{"compound": "rhombohedral ZrTeHCl", "space_group": "#160", "method": "HSE06+D3", "cell volume per atom [A^3/atom]": 20.1}
{"compound": "CaO (calcium oxide)", "method": "DFT (r2SCAN)", "remark": "without LO-TO splitting", "highest phonon wavenumber at q = 0 (without LO–TO splitting) [cm^-1]": 292, "observed": "highest zone-centre phonon = 311 cm⁻¹"}
{"compound": "tetragonal Nb-Pt compound NbPt3", "space_group": "#123", "method": "LDA (VWN)+SOC", "density of states within about 0.2 eV of the Fermi energy [states/eV per atom]": 0.846, "⟨vF⟩ [10⁵ m/s]": 4.853}
{"compound": "tetragonal ordered Sn0.375Si0.625", "space_group": "#121", "method": "r2SCAN+rVV10", "formation energy per atom [eV atom⁻¹]": 0.14}
{"compound": "Ba2PtAu", "space_group": "Amm2", "system": "at 3 GPa", "method": "DFT (r2SCAN)", "remark": "without LO-TO splitting", "highest phonon wavenumber at q = 0 (without LO–TO splitting) [cm^-1]": 117}
{"compound": "triclinic K2Ca2IBr5", "space_group": "#1", "method": "PET-OMat-S (machine-learned potential)", "Voigt–Reuss–Hill shear modulus [GPa]": 4.71, "modulus of elasticity (Hill average) [GPa]": 12.76, "highest zone-center phonon frequency of the computed cell [cm^-1]": 201.9, "enthalpy of mixing ΔH_mix from the R-3 end members KCaBr3 and KCaI3 [meV per atom]": 3.074, "νH": 0.354, "longitudinal wave velocity of the polycrystalline aggregate [km/s]": 2.677}
{"compound": "monoclinic HfH2Se2", "space_group": "#12", "method": "r2SCAN+D3(BJ)-ATM", "cell volume per atom [A^3/atom]": 21.6}
{"compound": "monoclinic Ag2Pb2S3 (silver lead sulfide)", "space_group": "#12", "method": "PET-OMAD-S (machine-learned potential)", "formation energy per atom [eV atom⁻¹]": -0.29}
{"compound": "orthorhombic BaCdF4 (barium cadmium fluoride)", "space_group": "#36", "system": "using the BaMgF4 cell parameters", "method": "DFT (r2SCAN)", "static relative permittivity": 8.1}
{"compound": "hexagonal KSe (potassium selenide)", "space_group": "#194", "method": "AM05", "cell volume per atom [A^3/atom]": 34.6}
{"compound": "orthorhombic Ti-Fe-Co-Au compound TiFe2Co2Au", "space_group": "#44", "method": "r2SCAN+rVV10", "remark": "doubtful", "density of states within about 0.4 eV of the Fermi energy [states/eV per atom]": 0.640, "spin polarization near the Fermi level [%]": -41.97, "largest local magnetic moment (spin contribution) [μ_B]": 2.772, "enthalpy of mixing ΔH_mix from the F-43m end members TiCo4Au and TiFe4Au [meV per atom]": -49.93}
{"compound": "hexagonal Y-Mg compound YMg3", "space_group": "#194", "system": "using the YAl3 cell parameters", "method": "r2SCAN+SOC", "density of states within about 0.2 eV of the Fermi energy [states/eV per atom]": 0.564}
{"compound": "trigonal Zr2CN4", "space_group": "#164", "method": "DFT (r2SCAN)", "hole eff. mass (directional harmonic avg.) [m_e]": 2.566}
{"compound": "cubic Si4C3Ge", "space_group": "#215", "method": "MS2", "density of states within about 0.2 eV of the Fermi energy [states/eV per atom]": 0.129}
{"compound": "VMo3", "space_group": "Fm-3m", "system": "on the lattice of NbMo3", "method": "DFT (r2SCAN)", "room-temperature resistivity [micro-ohm cm]": 6.4}
{"compound": "rhombohedral Ag2SrGeCl6", "space_group": "#146", "method": "r2SCAN+rVV10+SOC", "me* [m_e]": 1.13}
{"compound": "Si4Ge3Sn", "space_group": "Cm", "method": "DFT (r2SCAN)", "unit cell dimension a [Å]": 14.36, "unit-cell edge length b [Å]": 4.008, "cell length c [Å]": 6.557, "volumetric mass density [g/cm^3]": 3.968, "⟨dNN⟩ [Å]": 2.406, "cell angle beta (conventional cell) [deg]": 95.46}
{"compound": "BaAg2SiTeS2Se", "space_group": "Cm", "method": "DD-RSH-CAM", "calculated band gap [eV]": 2.10}
{"compound": "orthorhombic InSb2AlP3As", "space_group": "#38", "method": "hybrid DFT (HSE06)", "remark": "doubtful: it includes the strain energy of another functional's geometry", "formation energy per atom [eV atom⁻¹]": 0.12}
{"compound": "orthorhombic CsTlGeCl5Br", "space_group": "#44", "method": "PET-MAD-S 1.6 (machine-learned potential)", "Voigt–Reuss–Hill shear modulus [GPa]": 7.04, "modulus of elasticity (Hill average) [GPa]": 18.22, "νH": 0.294, "longitudinal wave velocity of the polycrystalline aggregate [km/s]": 2.392, "transverse acoustic velocity vT in polycrystalline form [km/s]": 1.291, "elastic-constant Debye temperature TD [K]": 139.4}
{"compound": "rhombohedral BaMg2As2O8", "space_group": "#148", "system": "P = 4.5 GPa", "method": "DFT (r2SCAN)", "volume change [%]": -6.714}
{"compound": "triclinic Ag2LiInBr2Cl4", "space_group": "#1", "system": "using the Na2LiInBr2Cl4 cell parameters", "method": "DFT (PBEsol)", "calculated band gap [eV]": 1.48}
{"compound": "monoclinic MgLa2TiO6 (magnesium lanthanum titanium oxide)", "space_group": "#12", "method": "hybrid DFT (HSE06)", "unit cell dimension a [Å]": 9.610, "unit-cell edge length b [Å]": 5.524, "cell length c [Å]": 5.576, "volumetric mass density [g/cm^3]": 6.130, "⟨dNN⟩ [Å]": 2.042, "cell angle beta (conventional cell) [deg]": 125.3}
{"compound": "TiHfCAs", "space_group": "P63mc", "system": "on the lattice of TiNbCAs", "method": "DFT (r2SCAN)", "density of states within about 0.2 eV of the Fermi energy [states/eV per atom]": 0.558}